1. CaFeOSe in P2_1: TASK largest on-site spin moment 3.532 μ_B [expt.: CaFeOSe (Cmc21): ordered moment = 3.52 μB (for Fe, 5 K, powder neutron diffraction)]
2. Sr2ZrMnO6 in Fm-3m: AM05+U+SOC (remark: not the ground state) largest on-site spin moment 3.024 μ_B, maximum magnitude of the site-projected orbital moment 0.021 μ_B